Computed values

tetragonal CoIr2Ni (I-4m2) by HSE06 (remark: doubtful: a missing or small moment may come from starting with too little spin, or none; without LO-TO splitting) → top optical phonon 266 cm-1
In5N4P (R3m), at 10 GPa by HSE06 → theoretical band gap 0.00 eV
rhombohedral ordered Sr0.5Ba0.5S0.5Se0.5 (R3m) by PBEsol on HSE06 bands with spin–orbit coupling → electron mobility at 300 K (mean over directions) 42.30 cm²/(V s), electron mobility at 300 K (in the basal plane) 42.37 cm²/(V s), electron mobility at 300 K (along c) 42.15 cm²/(V s)
A15 GeV3, +3.6% shear deformation between [001] and [110] by TM → density of states within about 0.2 eV of the Fermi level 1.433 states/eV per atom, energy relative to the unstrained cell 3.117 meV/atom, shear stress 1.980 GPa
HgI2 (Cmc21), at 1 GPa by rVV10 → volume 36.9 Å³/atom; vs lab value: HgI2 (Cmc21) at ambient pressure: volume 40.75 Å³/atom (diffraction)
monoclinic Au3Cu2Ni6Zn (C2/m) by PBEsol → net moment 0.17 μB/atom
Rb2ZnGeTe4 (I-42m) by OFR2 → energy of formation -0.64 eV/atom
Al2Se2Te (I41md), -4.5% uniaxial strain along [100] by r2SCAN → energy relative to the unstrained cell 11.51 meV/atom, uniaxial stress, positive in tension -2.885 GPa
tetragonal SW2 (P4/nmm) by rVV10 (remark: without LO-TO splitting) → top optical phonon 260 cm-1
Rb6H4IBr (C2/m) by HSE06 → bulk modulus 11 GPa
monoclinic Al4As4GaInP2 (Cm) by PET-OMat-S (machine-learned potential) → energy of formation -0.44 eV/atom
tetragonal AgHf2NZr (P4/mmm) by PBEsol → density of states within about 0.2 eV of the Fermi level 0.485 states/eV per atom, shear modulus (Hill average) 90.75 GPa, Young's modulus (Hill average) 230.7 GPa, elastic constant C11 327.4 GPa, elastic constant C12 94.07 GPa, elastic constant C13 85.28 GPa
Y2Cu3In (Cm) by r2SCAN → volume 19.5 Å³/atom
MgTe (P42/mnm), at 2 GPa by evGW@r2SCAN → theoretical smallest direct gap 4.388 eV; vs lab value: MgTe (F-43m) at ambient pressure: band gap 3.6 eV
rhombohedral As6In7P (R3m), uniaxially strained by +2% along [11-20] by r2SCAN → volume 28.3 Å³/atom
CsBrF2 (Pnnm), +1.5% biaxial strain in the (010) plane, other dimensions held by evGW0@r2SCAN → theoretical band gap 8.20 eV
LuWN3 (Ama2) by HSE06 → theoretical band gap 2.47 eV
hexagonal diamond Si by HSE12 → theoretical smallest direct gap 2.032 eV; vs lab value: Si (Fd-3m): smallest direct gap 3.48 eV
trigonal Al3Rh2 (P-3m1) by LDA → density of states within about 0.2 eV of the Fermi level 0.574 states/eV per atom
rhombohedral BiSb3Se2Te4 (R3m) by HSE06+D3(BJ) → theoretical band gap 0.39 eV
SrNiAuCd (R3m), on the lattice of SrNiAuZn by PBEsol → theoretical band gap 0.00 eV
ZrSn2S5Se (P3m1), -0.8% biaxial strain in the (0001) plane by r2SCAN+D3(BJ) → volume 23.2 Å³/atom
tetragonal Ag4SbSn (P4/mmm) by PBEsol → lowest optical phonon at the zone centre (negative if imaginary) 47.96 cm⁻¹
Sr4SeTe2S (Cmmm) by HSE06 → energy of formation -2.06 eV/atom
Gd3AlC (Pm-3m), -2.4% biaxial strain in the (001) plane by LDA → theoretical band gap 0.00 eV
trigonal S6Sn3Te2Ti (P3m1) by HSE06+D3(BJ) → bulk modulus 42 GPa
Al2B5N6P (R3m), -1.5% biaxial strain in the (0001) plane by LDA → density of states within about 0.4 eV of the Fermi level 0.044 states/eV per atom
cubic O3RaTi (Pm-3m) by PBEsol (remark: without LO-TO splitting) → top optical phonon 440 cm-1
orthorhombic Ca6Ni3Pd2Rh (Immm) by PET-OMat-S (machine-learned potential) → shear modulus (Hill average) 10.28 GPa, Young's modulus (Hill average) 29.02 GPa, highest zone-centre vibration of the computed cell 222.8 cm⁻¹, energy of mixing from Ca2NiPd and Ca2NiRh in the Fm-3m structure 1.844 meV/atom, Poisson's ratio (Hill average) 0.412, longitudinal speed of sound in a polycrystal 3.745 km/s
MgZnGe2O6 (R3) by rigid-ion Morse (force field) → bulk modulus 189 GPa
monoclinic AlHSe2 (Cm) by HSE06 → theoretical smallest direct gap 3.510 eV
theta-Ni2Si by AM05 → energy of formation -0.63 eV/atom; vs lab value: Ni2Si (Pnma): formation enthalpy -144 kJ/mol (298 K)